Computed values

Compound  Space group  System  Theory  Remark  Result  lab value
hexagonal intermetallic CoAg  #187  -  MACE-MPA-0 (machine-learned potential)  -  arithmetic mean of the Voigt and Reuss shear moduli 47.20 GPa; E$_{VRH}$ 126.8 GPa; elastic stiffness constant C$_{11}$ 240.3 GPa; elastic stiffness constant C$_{12}$ 145.4 GPa; elastic stiffness constant C$_{13}$ 67.63 GPa; elastic stiffness constant C$_{33}$ 197.5 GPa  -
hexagonal strontium aluminum silicide SrAlSi  #187  neutral Al-on-Si antisite, supercell of 24 atoms  r2SCAN meta-GGA  -  density of states N(E) averaged over approximately E$_F$ ± 0.4 eV 0.353 states/eV per atom  -
(001)-oriented monoclinic nickel tin antimonide Ni$_3$Sn$_2$Sb$_2$ surface  #12  10.4 Å thick film  DFT (PBE)  doubtful: the k-mesh, or the interpolation on it, may be too coarse  density of states N(E) averaged over approximately E$_F$ ± 0.2 eV 0.532 states/eV per atom  -
alpha-germanium(II) selenide  #62  2D sheet, 4-layer stack  DFT-LDA  -  computed electronic band gap 0.8 eV  GeSe (Pnma): band gap = 1.26 eV (nanostructure, 4 layers, diffuse reflectance)